Simulation summary

- MgGeN2 in P21/c, -2% biaxial strain in the (010) plane: DFT-PBEsol lattice parameter a 5.428 angstrom, lattice parameter b 6.663 angstrom, c 5.431 angstrom, crystallographic density Dx 4.228 g/cm3, average nearest-neighbor distance ⟨dNN⟩ 1.906 angstrom, minimum first-shell coordination distance d_min of N 1.863 angstrom; vs experiment: unstrained MgGeN2 (Pna21): density 4.41 g/cm³ (X-ray density, X-ray powder diffraction)
- PdSn4 in Ccce: DFT (r2SCAN) lattice parameter a 6.467 angstrom, lattice parameter b 11.61 angstrom, c 6.447 angstrom, crystallographic density Dx 7.978 g/cm3, average nearest-neighbor distance ⟨dNN⟩ 2.805 angstrom, minimum first-shell coordination distance d_min of Sn 2.805 angstrom; vs experiment: a = 6.442, b = 11.445, c = 6.389 Å (on the paper's own axes)
- Na4BaN2 in I4_1/amd, at p = 6 GPa: DFT-PBE lattice parameter a 4.389 angstrom, c 28.26 angstrom, crystallographic density Dx 3.139 g/cm3, average nearest-neighbor distance ⟨dNN⟩ 2.348 angstrom, minimum first-shell coordination distance d_min of Na 2.195 angstrom, maximum first-shell bond length around sodium 2.530 angstrom
- MnTiO2Br2 in Pmm2, biaxial ε∥ = -1%, (001) plane: rev-vdW-DF2 lattice parameter a 3.408 angstrom, lattice parameter b 3.748 angstrom, c 8.658 angstrom, crystallographic density Dx 4.423 g/cm3, average nearest-neighbor distance ⟨dNN⟩ 2.166 angstrom, minimum first-shell coordination distance d_min of O 1.902 angstrom
- Au2PbS3 in Cc, +1% uniaxial strain parallel to [010]: DFT-PBE lattice parameter a 7.769 angstrom, lattice parameter b 16.23 angstrom, c 6.684 angstrom, crystallographic density Dx 5.496 g/cm3, average nearest-neighbor distance ⟨dNN⟩ 2.381 angstrom, minimum first-shell coordination distance d_min of Au 2.296 angstrom
- ScNi2In2 in P4/nmm: DFT-PBE lattice parameter a 4.470 angstrom, c 9.508 angstrom
- EuNi9As5 in P63/mmc: PBE+U lattice parameter a 6.744 angstrom, c 11.17 angstrom
- ordered Sn0.5GeSi1.5N4 in Pm, -1% uniaxial strain parallel to [100]: DFT-PBEsol lattice parameter a 7.850 angstrom, lattice parameter b 3.047 angstrom, c 7.995 angstrom, crystallographic density Dx 4.565 g/cm3, average nearest-neighbor distance ⟨dNN⟩ 1.775 angstrom, minimum first-shell coordination distance d_min of Sn 1.954 angstrom
- MoSi2-type Hf2Cu in I4/mmm: DFT (r2SCAN) lattice parameter a 3.160 angstrom, c 11.13 angstrom, crystallographic density Dx 12.56 g/cm3, average nearest-neighbor distance ⟨dNN⟩ 2.830 angstrom, minimum first-shell coordination distance d_min of Cu 2.830 angstrom, maximum first-shell bond length around copper 3.160 angstrom; vs experiment: a = 3.17, c = 11.133 Å (MoSi2 type)
- ScRuP in P-62m, biaxial ε∥ = +1%, (0001) plane: DFT-PBE lattice parameter a 6.626 angstrom, c 3.606 angstrom, crystallographic density Dx 6.430 g/cm3, average nearest-neighbor distance ⟨dNN⟩ 2.542 angstrom, minimum first-shell coordination distance d_min of P 2.416 angstrom, maximum first-shell bond length around phosphorus 2.713 angstrom
- BaZrAl4Ge4 in P2/m, -0.5% biaxial strain in the (001) plane: DFT-PBE lattice parameter a 6.986 angstrom, lattice parameter b 4.246 angstrom, c 7.440 angstrom, crystallographic density Dx 4.718 g/cm3, average nearest-neighbor distance ⟨dNN⟩ 2.632 angstrom, minimum first-shell coordination distance d_min of Ba 3.129 angstrom
- TiVO4 in P-421m, +3% uniaxial strain along [110]: DFT-PBEsol lattice parameter a 4.624 angstrom, c 5.739 angstrom, crystallographic density Dx 4.409 g/cm3, average nearest-neighbor distance ⟨dNN⟩ 1.865 angstrom, minimum first-shell coordination distance d_min of V 1.803 angstrom, maximum first-shell bond length around vanadium 2.027 angstrom
- Ti3Co3Ge2Si in P-6, biaxial ε∥ = +1%, (0001) plane: DFT-PBEsol lattice parameter a 6.093 angstrom, c 3.688 angstrom, crystallographic density Dx 6.914 g/cm3, average nearest-neighbor distance ⟨dNN⟩ 2.406 angstrom, minimum first-shell coordination distance d_min of Ti 2.558 angstrom, maximum first-shell bond length around titanium 2.686 angstrom
- HT-clinoenstatite MgSiO3, biaxial ε∥ = -0.75%, (001) plane: DFT-PBE lattice parameter a 10.11 angstrom, lattice parameter b 8.788 angstrom, c 5.385 angstrom, crystallographic density Dx 3.012 g/cm3, average nearest-neighbor distance ⟨dNN⟩ 1.709 angstrom, minimum first-shell coordination distance d_min of Si 1.604 angstrom; vs experiment: unstrained MgSiO3 (orthoenstatite, Pbca): density 3.209 g/cm³
- CoPd2NiGe4 in Pm: DFT (LDA) lattice parameter a 5.503 angstrom, lattice parameter b 3.397 angstrom, c 5.998 angstrom, crystallographic density Dx 9.196 g/cm3, average nearest-neighbor distance ⟨dNN⟩ 2.371 angstrom, conventional-cell β 90.15 degrees
- klockmannite CuSe in P63/mmc, at 2.5 GPa: DFT-PBEsol lattice parameter a 3.926 angstrom, c 16.97 angstrom, crystallographic density Dx 6.269 g/cm3, average nearest-neighbor distance ⟨dNN⟩ 2.325 angstrom, minimum first-shell coordination distance d_min of Cu 2.267 angstrom, maximum first-shell bond length around copper 2.412 angstrom; vs experiment: CuSe (covellite type (B18), P63/mmc) at ambient pressure: a = 3.94, c = 17.25 Å; CuSe (klockmannite (α), P63/mmc) at ambient pressure: density 5.99 g/cm³
- CsPbClBr2 in P4/mmm: DFT (LDA) lattice parameter a 5.789 angstrom, c 5.505 angstrom, crystallographic density Dx 4.818 g/cm3, average nearest-neighbor distance ⟨dNN⟩ 3.058 angstrom
- CsBiF6 in R-3: DFT-PBE (remark: doubtful) lattice parameter a 8.307 angstrom; vs experiment: a = 7.93, c = 8.27 Å (powder)
- YSc4AlN6 in P4mm, biaxial ε∥ = -1%, (001) plane: DFT-PBEsol lattice parameter a 3.157 angstrom, c 13.55 angstrom, crystallographic density Dx 4.669 g/cm3, average nearest-neighbor distance ⟨dNN⟩ 2.134 angstrom, minimum first-shell coordination distance d_min of Sc 2.053 angstrom, maximum first-shell bond length around scandium 2.308 angstrom
- eta-Cu2In, at p = 2.5 GPa: DFT (r2SCAN) lattice parameter a 4.390 angstrom, c 5.257 angstrom, crystallographic density Dx 9.156 g/cm3, average nearest-neighbor distance ⟨dNN⟩ 2.566 angstrom, minimum first-shell coordination distance d_min of In 2.535 angstrom, maximum first-shell bond length around indium 2.855 angstrom; vs experiment: Cu2In (NiAs type, P63/mmc) at ambient pressure: a = 4.27, c = 5.24 Å
- ordered Sn0.25Si0.75C in P-43m, -1.2% uniaxial strain parallel to [111]: DFT (LDA) lattice parameter a 4.479 angstrom, crystallographic density Dx 4.640 g/cm3, average nearest-neighbor distance ⟨dNN⟩ 1.912 angstrom, minimum first-shell coordination distance d_min of Si 1.886 angstrom, maximum first-shell bond length around silicon 1.901 angstrom, strain averaged over the two transverse directions 0.170 %
- ordered Ba0.5Sr0.5Hf0.5Ti0.5O3 in Pmmm, biaxial ε∥ = -1%, (100) plane: DFT-PBEsol lattice parameter a 4.075 angstrom, lattice parameter b 5.631 angstrom, c 5.634 angstrom, crystallographic density Dx 7.030 g/cm3, average nearest-neighbor distance ⟨dNN⟩ 2.141 angstrom, minimum first-shell coordination distance d_min of Ba 2.815 angstrom
- ordered LiTa0.5Nb0.5O3 in C2, biaxial ε∥ = -1%, (100) plane: DFT-PBEsol lattice parameter a 5.057 angstrom, lattice parameter b 9.499 angstrom, c 4.994 angstrom, crystallographic density Dx 5.452 g/cm3, average nearest-neighbor distance ⟨dNN⟩ 1.982 angstrom, minimum first-shell coordination distance d_min of Ta 1.961 angstrom
- LiAgGeO3 in Pmm2, +0.5% uniaxial strain along [001]: DFT-PBE lattice parameter a 3.081 angstrom, lattice parameter b 10.67 angstrom, c 5.136 angstrom, crystallographic density Dx 4.633 g/cm3, average nearest-neighbor distance ⟨dNN⟩ 1.870 angstrom, minimum first-shell coordination distance d_min of Ag 2.239 angstrom